DFT results

HSE12s predicts that the (110) surface of Sr2P2O7 in C2/m (11.4 Å film) has a calculated smallest direct gap of 5.929 eV.
DFT-PBEsol gives delafossite CuGaO2 in No. 166 a volume of 11 Å³ per atom. As measured, CuGaO2 (R-3m) has a volume of 11.32 Å³/atom (diffraction).
r²SCANh gives an I dopant on a Br site (next to 1 Li) in LiSnBr3 in No. 2 (1 in 18) a calculated widest gap near the Fermi level of 3.357 eV and a calculated gap between filled and empty levels of 3.357 eV.
vdW-DF2 predicts that a neutral Au-on-Cu antisite in AuCu2Sn3 in P63/mmc (36-atom cell) has a density of states within about 0.4 eV of the Fermi level of 0.313 states/eV per atom.
DFT-PBEsol gives RuFe2Al3(110) surface in No. 123 (6.2 Å film) a surface energy of 2.3 J/m².
DFT-HSE06 gives Ca substituting for Zn in spinel ZnGa2O4 in Fd-3m (1 in 8) a calculated widest gap near the Fermi level of 4.390 eV and a calculated gap between filled and empty levels of 4.390 eV.
DFT-r2SCAN gives γ-Ge3N4 in No. 227 a bulk modulus of 249 GPa. In experiments on it, the bulk modulus is 295 GPa (γ, spinel, equation of state).
DFT (LDA) predicts that a 2D slab of SnGeBi4Te8 in No. 10 (1 layer) (remark: doubtful: it includes the strain energy of another functional's geometry) has an energy of formation of -0.1 eV per atom.
DFT-r2SCAN predicts that MgGa2GeN4 in Pmm2 has an onset of strong absorption (10 per μm) of 3.812 eV, a reflectance at 589 nm of 17.29 %, a refractive index at 589 nm of 2.422, an extinction coefficient at 589 nm of 0.056, a refractive index at 193 nm of 2.759 and an extinction coefficient at 193 nm of 1.116.
BEEF-vdW predicts that Ba3MoO6(010) surface in No. 12 (6.0 Å film) has a calculated band gap of 2.0 eV.
DFT-r2SCAN predicts that a neutral Rh vacancy (site 1 of 4) in Rh8Pt3 in C2/m (33-atom cell) has a density of states within about 0.4 eV of the Fermi level of 1.409 states/eV per atom.
DFT-PBEsol gives a Li dopant on a Cu site in Ba3Au4Cu2 in No. 12 (1 in 6) a substitution energy of -0.4 eV.
DFT-PBEsol gives a neutral Ta vacancy in TaIrCo4 in F-43m (24-atom cell) a density of states within about 0.4 eV of the Fermi level of 1.289 states/eV per atom, a spin polarisation near the Fermi level of -52.21 %, a net spin moment of the cell of 24.59 μB and a largest spin moment on one atom of 1.550 μB.
DFT-r2SCAN predicts that a neutral Ti vacancy defect in TiCu3S4 in No. 215 (32-atom cell) has a density of states within about 0.4 eV of the Fermi level of 0.631 states/eV per atom.
HISS gives NaMgCuF6(11-20) surface in No. 149 (5.1 Å film) (remark: doubtful: the run may have ended in a false, metastable or unconverged electronic or spin state) an electron affinity of 7.1 eV.
DFT-HSE06 gives BaSrRu2O6(100) surface in No. 121 (11.1 Å film) a net moment of 0.4 μB per atom.
DFT-r2SCAN gives neutral antisite vanadium on the Ni sublattice in Ni2VPO7 in No. 8 (33-atom cell, from the pure elements) a defect formation energy of -3.1 eV.
vdW-DF2 predicts that YRu4P2(001) surface in No. 136 (5.6 Å film) has a density of states within about 0.2 eV of the Fermi level of 1.190 states/eV per atom.
DFT-r2SCAN predicts that a neutral Ir vacancy defect in Ti3Ir2Pd in No. 123 (24-atom cell, from the pure elements) has a defect formation energy of 2.6 eV.
r²SCAN+D3(BJ) gives neutral antisite Au on the In sublattice in Au2InAl3 in No. 115 (24-atom cell, from the pure elements) (remark: doubtful: it includes the strain energy of another functional's geometry) a defect formation energy of 0.5 eV.
HISS predicts that an I dopant on a Se site in CsCuCdSe2 in No. 67 (1 in 12) has a calculated widest gap near the Fermi level of 1.111 eV, a calculated gap between filled and empty levels of 0.559 eV, a net spin moment of the cell of 1 μB and a largest spin moment on one atom of 0.154 μB.
r²SCAN+rVV10 gives TiCo2Al2(110) surface in No. 107 (11.9 Å film) a density of states within about 0.2 eV of the Fermi level of 0.706 states/eV per atom.
r²SCAN+SOC predicts that LaInO3(010) surface in No. 11 (4.1 Å film) has an ionization potential of 5.6 eV.
HSE03 predicts that Ti2TaRu4Al in No. 160 has a density of states within about 0.4 eV of the Fermi level of 0.069 states/eV per atom.
DFT-PBEsol gives the (110) surface of NbMo in Fd-3m (9.0 Å film) (remark: doubtful) a density of states within about 0.2 eV of the Fermi level of 0.924 states/eV per atom.
DFT-r2SCAN predicts that FrGaP in No. 71 has a density of states within about 0.4 eV of the Fermi level of 0.200 states/eV per atom.
DFT-PBEsol predicts that a Cs dopant on a Ba site (14-fold site) in Ba5Bi3 in No. 193 (1 in 20) has a substitution energy of 0.7 eV.
vdW-DF-cx predicts that a Br dopant on a S site in SnSSe in No. 216 (1 in 16) (remark: doubtful: it includes the strain energy of another functional's geometry) has a substitution energy of -0.7 eV.
DFT-r2SCAN gives Fe2Ir5Ni2(001) surface in No. 12 (11.1 Å film) (remark: not the ground state) a mean distance to the nearest neighbour of 2.562 Å, a distance between the film's outermost nuclei of 9.377 Å and a shortest distance between two atoms of 2.500 Å.
DFT-r2SCAN predicts that the (010) surface of CoAsS in Pmn21 (4.5 Å film) (remark: doubtful) has a work function of 4.7 eV.
DFT-PBEsol predicts that a Pb dopant on a Sb site in Sb2Te3 in No. 43 (1 in 12) (remark: doubtful) has a substitution energy of -0.3 eV.
DFT-HSE06 gives the (10-11) surface of AlB2 in P6/mmm (14.2 Å film) (remark: doubtful: it includes the strain energy of another functional's geometry) a surface energy of 1.6 J/m².